First-principles data

With evGW0@r²SCAN, we obtain for In4Ga2P5As (P3m1) (+4.5% uniaxial strain along [1-100], other dimensions held) a calculated energy gap of 0.6 eV.
Calculations on SrTe3 (P-421m) with vdW-DF3-opt2 yield a bulk modulus B of 36 GPa.
Calculations on Ni11Si5 (Pm-3m) with DFT (PBEsol) yield a heat of formation of -0.5 eV per atom.
Calculations on Pd2Ge3 (P6_3/mmc) with PET-OMat-S (machine-learned potential) yield a lowest zone-center optical phonon frequency (negative if imaginary) of 35.76 1/cm.
With rVV10, we obtain for C2H8CoN2O4Te2 (P2_1/c) (under 8 GPa) (remark: doubtful) a mh* (harmonic average over directions) of 0.638 m₀.
With HSE06+D3, we obtain for C2N4O4S3 (C2/c) (-1% isotropic strain within the (001) plane) a calculated minimum direct energy gap of 2.775 eV, a total energy per atom referenced to zero strain of 0.419 meV atom⁻¹ and a mean biaxial stress (tension positive) of -0.199 GPa.
When SnS (Pnma) at ambient pressure is measured, the volume is 24.54 Å³/atom (diffraction). Calculations on tin monosulfide (P6_3/mmc) (under 1.5 GPa) with PET-MAD-S 1.6 (machine-learned potential) yield a V/N of 24 Å³/atom.
Calculations on MgCoSn2 (Cmcm) (on the lattice of MgIrSn2) with DFT-LDA yield a N(E) within ~0.2 eV of EF of 0.456 states/eV per atom.
Calculations on W2MoSe3STe2 (P1) (Cm ordered phase, 17% dissimilar pairs) with PET-OMat-S+D3(BJ) (machine-learned potential) yield a total energy with respect to the Cm configuration with 42% unlike-atom pairs of -5.869 meV atom⁻¹.
Calculations on BiCrBr6 (C2) with rVV10 yield a lowest zone-center optical phonon frequency (negative if imaginary) of 22.74 1/cm.
Calculations on SrPbHf2O6 (Pmma) (Pmma ordered phase, 67% dissimilar pairs) with WC (remark: doubtful: it includes the strain energy of another functional's geometry) yield an energy relative to the ordered Imm2 structure of 0.479 meV atom⁻¹.
Calculations on HfSnO4 (Pmn2_1) (uniaxially strained by +1% along [001]) with HSE06@PBE yield a calculated minimum direct energy gap of 4.103 eV.
Calculations on Co2N (Pnnm) with PBEsol+DMFT yield a largest screened d-shell local moment in the paramagnetic phase of 0.301 Bohr magnetons, a max. d-shell μ_inst of 1.552 Bohr magnetons and a quasiparticle mass enhancement of 1.646.
Calculations on beta′-TaRu (+1% isotropic strain within the (100) plane) with DFT (PBEsol) yield a N(E) within ~0.2 eV of EF of 1.007 states/eV per atom, an average electron speed at the Fermi level of 4.913 10⁵ m/s, a total energy per atom referenced to zero strain of 3.285 meV atom⁻¹ and a mean biaxial stress (tension positive) of 3.818 GPa.
Calculations on Pt3Au5 (Cmmm) with EAM (force field) (remark: doubtful: it relaxed to a cell whose proportions differ from the given one's by over 8%; without LO-TO splitting) yield a highest-frequency Γ mode without LO–TO splitting of 136 1/cm.
With HSE06 hybrid DFT, we obtain for TaCo (Pm-3m) (-2% biaxial strain in the (001) plane) (remark: not the ground state) a calculated energy gap of 0.0 eV.